Calculated properties

At the LDA level, TiSi2GeO8 (space group P-1) (on the lattice of SnSi2GeO8) shows a hole conductivity effective mass (directional harmonic mean) of 1.504 m0.

According to PET-OMat-S (machine-learned potential), Hf6FeTeS (space group P-6) has a lowest Γ-point phonon frequency excluding acoustic modes (imaginary reported as negative) of 67.88 cm⁻¹.

At the PBE level, HfSi (space group Cmcm) shows a mean atomic volume of 17.7 A^3/atom. Measurements on HfSi (Pnma) find a volume of 16.97 Å³/atom (diffraction).

At the r2SCAN level, CdHg5Te6 (space group P1) shows a ΔHf of -0.21 eV atom⁻¹.

According to r2SCAN, BaCaZr2O6 (space group P4/mmm) has a mean atomic volume of 14.4 A^3/atom.

At the PBEsol level, MgZnO2 (space group P3m1) (at 1.5 GPa) shows a lowest Γ-point phonon frequency excluding acoustic modes (imaginary reported as negative) of 130.4 cm⁻¹ and a direction-averaged optical dielectric constant of 3.787.

At the HSE03 level, NiMn2SnO6 (space group R3) (+1.5% biaxial strain in the (0001) plane) shows a computed E_gap of 0.48 eV.

According to PET-OMat-S (machine-learned potential), Mg5ZnSSe5 (space group Pm) (remark: without LO-TO splitting) has a maximum zone-center phonon frequency (no LO-TO splitting) of 336 cm⁻¹.